We ran r2SCAN, on the structure from HSE06, of the electrons alone, at long wavelengths on Cu2ZnB2S5 [P1] and found that its r2SCAN refractive index is 2.704 and its birefringence Δn (r2SCAN) is 0.092.
We ran r2SCAN, on the structure from r2SCAN, of the electrons alone, at long wavelengths on Mg3AsN [Imma] and found that its r2SCAN refractive index is 2.918 and its birefringence Δn (r2SCAN) is 0.008.
We ran r2SCAN, on the structure from r2SCAN, of the electrons alone, at long wavelengths on sodium bismuth aluminum oxide (Na2Bi2Al2O7) [P-3] and found that its r2SCAN refractive index is 1.830 and its birefringence Δn (r2SCAN) is 0.147.
We ran r2SCAN, on the structure from r2SCAN+rVV10, of the electrons alone on mercurous oxide [P-1] and found that its r2SCAN refractive index is 3.151 and its birefringence Δn (r2SCAN) is 0.702.
We ran r2SCAN, on the structure from r2SCAN+rVV10, of the electrons alone on rubidium potassium palladium hydride (Rb2K2PdH4) [I4/mmm] and found that its r2SCAN refractive index is 1.961 and its birefringence Δn (r2SCAN) is 0.332.
We ran r2SCAN, on the structure from r2SCAN, of the electrons alone, at long wavelengths on KCu2VS4 [Ama2] and found that its r2SCAN refractive index is 2.365 and its birefringence Δn (r2SCAN) is 0.294.
We ran r2SCAN, on the structure from r2SCAN+rVV10, of the electrons alone on ordered PdSe0.5S1.5 [P1] and found that its r2SCAN refractive index is 3.467 and its birefringence Δn (r2SCAN) is 1.321.
We ran r2SCAN, on the structure from r2SCAN+rVV10, of the electrons alone on KAg2PS4 [I-42m] and found that its r2SCAN refractive index is 2.338 and its birefringence Δn (r2SCAN) is 0.169.
We ran r2SCAN, on the structure from r2SCAN+rVV10, of the electrons alone, at long wavelengths on pyrargyrite silver orthothioantimonite [R3c] and found that its r2SCAN refractive index is 2.922 and its birefringence Δn (r2SCAN) is 0.164. When Ag3SbS3 (R3c) is measured, the refractive index is 3.1 (pyrargyrite, at 589 nm) and the size of the birefringence is 0.203 (pyrargyrite, at 589 nm).
We ran r2SCAN, on the structure from r2SCAN+rVV10, of the electrons alone, at long wavelengths on NaAs2F7 [Imm2] and found that its r2SCAN refractive index is 1.558 and its birefringence Δn (r2SCAN) is 0.133.
When 4H-carborundum is calculated with r2SCAN, on the structure from r2SCANh, of the electrons alone, at long wavelengths, the r2SCAN refractive index is 2.570 and the birefringence Δn (r2SCAN) is 0.050. When it is measured, the refractive index is 2.7 (4H, 298 K). When SiC (4-layer polytype, P63mc) is measured, the size of the birefringence is 0.0543 (doped, at 584 nm, interference fringes in a prism).
When Al2Se2S [Imm2] is calculated with r2SCAN, on the structure from r2SCAN+rVV10, of the electrons alone, at long wavelengths, the r2SCAN refractive index is 2.254 and the birefringence Δn (r2SCAN) is 0.046.
We ran r2SCAN, on the structure from r2SCAN, of the electrons alone on aluminum niobium molybdenum oxide (AlNbMoO7) [R3] and found that its r2SCAN refractive index is 1.691 and its birefringence Δn (r2SCAN) is 0.095.
We ran r2SCAN, on the structure from r2SCAN, of the electrons alone, at long wavelengths on Cu2GaBS4 [Pmn21] and found that its r2SCAN refractive index is 2.714 and its birefringence Δn (r2SCAN) is 0.122.
We ran r2SCAN, on the structure from HSE06, of the electrons alone, at long wavelengths on sodium titanium nitride (Na2TiN2) [P4/nmm] and found that its r2SCAN refractive index is 2.465 and its birefringence Δn (r2SCAN) is 0.197.
We ran r2SCAN, on the structure from r2SCANh, of the electrons alone, at long wavelengths on Tl2P2S6 [Immm] and found that its r2SCAN refractive index is 2.300 and its birefringence Δn (r2SCAN) is 0.246.
When chalcopyrite ZnSiAs2 [I-42d] is calculated with r2SCAN, on the structure from r2SCAN, of the electrons alone, at long wavelengths, the r2SCAN refractive index is 3.319 and the birefringence Δn (r2SCAN) is 0.034. Measurements on it find a refractive index of 3.19 (chalcopyrite, at 10600 nm).
When Ca2PdN2 [Cmc21] is calculated with r2SCAN, on the structure from HSEsol, of the electrons alone, at long wavelengths, the r2SCAN refractive index is 2.918 and the birefringence Δn (r2SCAN) is 0.585.
We ran r2SCAN, on the structure from r2SCAN+rVV10, of the electrons alone on Ba(OH)2·H2O [Pm] and found that its r2SCAN refractive index is 1.664 and its birefringence Δn (r2SCAN) is 0.082.